Computed values

| Formula | Symmetry | Functional | Mean atomic volume [A^3/atom] | observed |
|---|---|---|---|---|
| Hf2Ni3Ga5 | Cmc21 | r2SCAN meta-GGA | 14.7 | - |
| Bi4 Pb1 Te7 | No. 164 | r2SCAN+rVV10 | 34.8 | - |
| Ag3 S4 Ta1 | No. 215 | r2SCAN+rVV10 | 27.2 | - |
| Na6 O1 Te2 | No. 225 | r2SCAN+rVV10 | 24.3 | - |
| La4 Mg1 Mo2 O12 | No. 2 | r2SCAN+U | 12.6 | - |
| Sc4H7 | P-43m | r2SCAN meta-GGA | 9.8 | - |
| Ba1 P2 | No. 14 | r2SCAN meta-GGA | 27.2 | - |
| Al2 Mg1 S4 | No. 82 | r2SCAN meta-GGA | 22.1 | Al2 Mg1 S4 (Pnma): volume = 19.10 Å³/atom (diffraction) |
| Mn4 Sc4 Si7 | No. 139 | r2SCAN meta-GGA | 14.9 | - |
| O7 Ru2 Sr3 | No. 139 | r2SCAN meta-GGA | 13.1 | volume = 12.96 Å³/atom (diffraction) |
| YScO3 | Pnma | HSE06 hybrid DFT | 12.2 | - |
| Ag2 Cd1 Se1 Si1 Te3 | No. 8 | r2SCAN+rVV10 | 29.4 | - |
| ordered Mg₀.₅Hg₀.₂₅Zn₀.₂₅S | No. 121 | r2SCAN meta-GGA | 22.6 | - |
| Al1 Ni6 Sn1 | No. 225 | r2SCAN meta-GGA | 11.8 | - |
| antifluorite Mg₂Sn | - | r2SCAN meta-GGA | 25.7 | volume = 25.73 Å³/atom (diffraction) |
| N2 O1 Zr2 | No. 12 | r2SCAN meta-GGA | 12.2 | - |
| inverse Heusler Fe₂CoGa | - | r2SCAN meta-GGA | 11.8 | Fe2CoGa (Fm-3m): volume = 11.99 Å³/atom (diffraction) |
| rock-salt LaN | - | r2SCAN meta-GGA | 18.7 | volume = 18.50 Å³/atom (diffraction) |
| F4 Fe1 Na1 | No. 14 | r2SCAN+U | 12.8 | volume = 12.99 Å³/atom (diffraction) |
| HfB2O5 | P21/c | r2SCAN meta-GGA | 8.5 | - |
| NaSrAs₃O₉·3H₂O | No. 2 | r2SCAN0 | 12.1 | - |
| Nd6 O12 Sb1 | No. 148 | r2SCAN meta-GGA | 15.3 | - |
| Ba1 In4 | No. 139 | r2SCAN meta-GGA | 30.3 | - |
| ordered Cs₀.₇₅Li₀.₂₅Pb | No. 63 | r2SCAN meta-GGA | 43.1 | - |
| Rh1 Sn1 Zr1 | No. 190 | r2SCAN meta-GGA | 19.0 | - |
| Co2 Si1 | No. 62 | revTPSS | 10.2 | volume = 10.89 Å³/atom (diffraction) |
| Al1 Fe1 H6 Na1 | No. 216 | r2SCAN meta-GGA | 6.8 | - |
| N6 Nb5 | No. 193 | r2SCAN meta-GGA | 11.1 | volume = 11.02 Å³/atom (diffraction) |
| O2 Sb1 | No. 33 | r2SCAN meta-GGA | 13.0 | volume = 12.83 Å³/atom (diffraction) |
| Se3 Tb2 | No. 62 | HSE06+D3 | 23.4 | - |
| B1 Mn3 | No. 62 | r2SCAN meta-GGA | 10.8 | - |
| Ge2 O7 Sc2 | No. 227 | r2SCAN meta-GGA | 10.1 | - |